| crystal | symmetry | functional | V/N [Å³/atom] | experimental value |
|---|---|---|---|---|
| chromium(III) oxychloride | Pmmn | PBE0 | 17.9 | - |
| NbF5 | C2/m | BEEF-vdW | 15.9 | volume 14.72 Å³/atom (diffraction) |
| europium monoxide | Fm$\bar{3}$m | r²SCAN+D3 | 15.9 | volume 17.01 Å³/atom (diffraction) |
| CaMn$_2$O$_4$ marokite | - | LAK | 11.2 | volume 10.91 Å³/atom (300 K, diffraction) |